Calculated properties

With LDA, we obtain for wurtzite gallium nitride in P6$_{3}$mc, no. 186 a volume per atom of 11.2 Å^3/atom. In the lab, it shows a volume of 11.52 Å³/atom (diffraction).